Calculated properties

Measurements on unstrained Se2Sn (P-3m1) find a volume of 25.73 Å³/atom (diffraction). CdI2-type Se2Sn (+2.4% biaxial strain in the (0001) plane) was studied in PBE+D3(BJ), where its volume equals 26 Å³ per atom.
orthorhombic ordered Ga0.5Al0.5P0.5Sb0.5 [Pmm2, orthorhombic] (on the lattice of GaAlAsSb) was studied in hybrid DFT (HSE06) (remark: doubtful: the step to a band edge, which was taken from another method's bands, may not hold here), where its computed smallest direct gap equals 0.970 eV.
Within SevenNet-0 (machine-learned potential), alpha′-Ag3In [Pm-3m, cubic] (remark: without LO-TO splitting) is found to have a highest zone-center phonon of 128 cm⁻¹.
monoclinic I2O5 [P21/c, monoclinic] (-3% biaxial strain in the (010) plane) was studied in DFT (PBEsol), where its computed smallest direct gap equals 2.724 eV.
Within DFT (PBEsol), orthorhombic Pt2ScV [Amm2, orthorhombic] (on the lattice of ScTaPt2) is found to have a density of states within about 0.2 eV of the Fermi level of 0.871 states/eV per atom, a mean Fermi velocity of 2.252 10⁵ m/s, a spin polarisation near the Fermi level of -4.58 % and a largest spin moment on one atom of 0.788 μB.
Within LDA+U, cubic Ca3Se4V [Pm-3m, cubic] is found to have a computed band gap of 2.0 eV.
rhombohedral Al4CoNi3 [R-3m, rhombohedral] (+1.5% biaxial strain in the (0001) plane) was studied in EAM (force field), where its energy relative to the unstrained cell equals 5.587 meV/atom and its mean in-plane stress, positive in tension equals 5.122 GPa.
CuI [P4/nmm] (+1% uniaxial strain along [110]) was studied in PBE+D3(BJ), where its mean transverse strain equals -0.467 %.
Within DFT (PBEsol), In2GaP3 [P3m1] (on the lattice of In2GaAs3) is found to have a bulk modulus of 40 GPa.
Within PET-MAD-S 1.6+D3(BJ) (machine-learned potential), orthorhombic AlGaN3Sc [Imm2, orthorhombic] (-1% biaxial strain in the (001) plane) is found to have an energy relative to the unstrained cell of 3.354 meV/atom and a mean in-plane stress, positive in tension of -5.744 GPa.
rhombohedral ordered Cd0.625Hg0.375S0.875Se0.125 [R3m, rhombohedral] (+3% uniaxial strain along [0001]) was studied in DFT (PBE), where its mean transverse strain equals -0.868 %.
Ti3Ni3Al2 [Pm] was studied in DFT (PBEsol), where its volume equals 13 Å³ per atom.
Within DFT (PBE), tetragonal AsCuMnTi [I41/amd, tetragonal] is found to have a lattice constant a of 3.686 Å and a lattice constant c of 33.62 Å.
monoclinic PbSi2 [Cm, monoclinic] was studied in DFT (PBE), where its density equals 5.507 g/cm³, its mean distance to the nearest neighbour equals 2.475 Å, its lattice constant a equals 14.20 Å, its lattice constant b equals 4.083 Å, its lattice constant c equals 12.22 Å and its β of the conventional cell equals 116.3 °.
Within rVV10, orthorhombic ordered SnS0.5Se0.5 [Pmn21, orthorhombic] (at 2 GPa) is found to have a lowest optical phonon at the zone centre (negative if imaginary) of 33.47 cm⁻¹.
Within DFT (PBEsol), monoclinic ordered Cd0.25Zn0.75S0.75Se0.25 [Pm, monoclinic] (+0.5% biaxial strain in the (001) plane) is found to have a static dielectric constant of 9.